compound & symmetry & system & theory & remark & result & observed \\
\hline
TiSiO4 (titanium orthosilicate) & I41md, no. 109 & (110) slab, 8.8-Å-thick slab & DFT (PBE) & - & mean NN distance 1.764 Å; geometric slab thickness excluding atomic radii 8.529 Å; separation of the closest pair of atoms 1.715 Å & - \\
MgCd2Zn3O6 & C2, no. 5 & neutral Cd interstitial (Cd_i), supercell of 36 atoms & DFT (PBE) & - & maximum host-atom displacement 1.998 Å & - \\
(11-20)-oriented WSiC2 surface & R3m, no. 160 & 6.2-Å-thick slab & DFT (PBEsol) & - & CBM depth below vacuum 4.71 eV & - \\
GeSSe & P3m1 & sheet, 1 layer & PBE+D3 & doubtful & CBM depth below vacuum 5.84 eV & - \\
(11-20)-oriented ZrTaC2 surface & R-3m, no. 166 & 6.4-Å-thick slab & DFT-LDA & - & vacuum work function 3.63 eV & - \\
(010)-oriented SnGeO4 surface & Cmmm, no. 65 & 6.6-Å-thick slab & HSE06@PBE & - & computed E_g 2.89 eV & - \\
(001)-oriented diamond-cubic germanium surface & Fd-3m, no. 227 & film thickness: 10.1 Å, termination: H & DFT (PBE) & - & E_surf with the bulk solid and H2 molecules as reference states 0.567 J/m2 & - \\
(0001)-oriented Rh3Si2 surface & P-3m1, no. 164 & 5.0-Å-thick slab & MACE-MPA-0 (machine-learned potential) & - & surface energy σ 1.81 J/m2 & - \\
GaP & - & (0001) film, about 13 Å thick, with Al for the outermost Ga & revPBE & - & density of states N(E) averaged over approximately E_F ± 0.2 eV 0.646 states/eV per atom & - \\
beta-silicon nitride & - & - & DFT (PBEsol) & - & volume 10.5 Å^3/atom & volume 10.40 Å³/atom (295 K, diffraction) \\
rock-salt hafnium mononitride & Fm-3m, no. 225 & - & r2SCAN meta-GGA & - & density of states N(E) averaged over approximately E_F ± 0.2 eV 0.293 states/eV per atom; average electron speed at the Fermi level 11.22 10⁵ m/s & - \\
Sc3In2N5 & Immm, no. 71 & - & DFT (PBE) & - & hole conductivity effective mass (directional harmonic mean) 0.532 m0 & - \\
CaHfAg2Sn4 & P4/mmm, no. 123 & neutral Ag vacancy (VAg) (next to 4 Ca and 8 Sn), supercell of 32 atoms & DFT (PBEsol) & - & avg. 1NN radial relaxation around the defect (+ outward, − inward) -0.009 Å; maximum host-atom displacement 0.086 Å & - \\
HfTa2C3 & P-3m1, no. 164 & neutral Ta vacancy (VTa) (site 1 of 3), supercell of 48 atoms & DFT-LDA & - & density of states N(E) averaged over approximately E_F ± 0.4 eV 0.278 states/eV per atom & - \\
(010)-oriented RbYCdAs2 surface & Cmc21, no. 36 & 22.5-Å-thick slab & PBE0@PBE & - & computed E_g 1.66 eV & - \\
(101)-oriented tetragonal Zr2Fe surface & - & 4.2-Å-thick slab & DFT (PBEsol) & - & density of states N(E) averaged over approximately E_F ± 0.2 eV 1.260 states/eV per atom & - \\